Calculated properties

| formula | symmetry | case | experimental value | theory | remark | result |
|---|---|---|---|---|---|---|
| MoRu₄Co₃ | Cmm2 | under 1.5 GPa pressure | - | DFT-PBEsol | - | lattice constant a 5.257 Å; lattice constant b 8.226 Å; lattice constant c 4.566 Å; density 11.39 g/cm³; mean distance to the nearest neighbour 2.528 Å |
| Sc₂Ti₂Ir₃ | R3̄m | under uniaxial strain of +1.5% in the [11̄00] direction | - | PBEsol+DMFT | - | largest lasting moment of a d shell in the paramagnet 0.069 μB; largest instantaneous moment of a d shell 1.556 μB; mass enhancement of the quasiparticles 1.055 |
| Mg3BN3 | P4/mmm | - | - | DFT-HSE06 | - | calculated band gap 1.32 eV |
| monoclinic indium orthoniobate | - | - | volume = 11.96 Å³/atom (diffraction) | PET-OMat-S (machine-learned potential) | - | volume 12.6 Å³ per atom |
| Pt3Ge | I4/mcm | at 6 GPa | - | DFT-r2SCAN | doubtful: the average over energy may be far from the value at the Fermi level itself, and can even change the other way | density of states within about 0.2 eV of the Fermi level 0.229 states/eV per atom |
| Cd₂ZnSSe₂ | Cmc2₁ | under uniaxial strain of -1.2% in the [100] direction | - | DFT-HSE06 | - | longest distance from Se to its first shell of neighbours 2.657 Å; mean transverse strain 0.398 % |
| Hf3MnPd12 | P4/mmm | +4.5% shear strain between [001] and [110] | - | HISS | doubtful: the result may have an error that comes from the set-up or the analysis | largest spin moment on one atom 4.608 μB |
| WTiSSe₃ | C2/m | - | - | rev-vdW-DF2 | - | volume 20.6 Å³ per atom |
| W₂CoNi₄Cu | P4/mmm | - | - | SevenNet-0 (machine-learned potential) | - | elastic constant C44 88.58 GPa; Poisson's ratio (Hill average) 0.368; longitudinal speed of sound in a polycrystal 5.434 km/s; transverse speed of sound in a polycrystal 2.480 km/s; elastic Debye temperature 362.1 K |
| Cu₂PbAs₂ | I4̄2d | - | - | MS2 | - | density of states within about 0.2 eV of the Fermi level 0.333 states/eV per atom |
| Mn₇Pb | Fm3̄m | - | - | DFT (LDA) | doubtful: it includes the strain energy of another functional's geometry | formation energy 1.17 eV per atom |
| Zr₄MoGa₃ | I4/mcm | under 16 GPa pressure | - | DFT-HSE06 | - | density of states within about 0.4 eV of the Fermi level 0.665 states/eV per atom |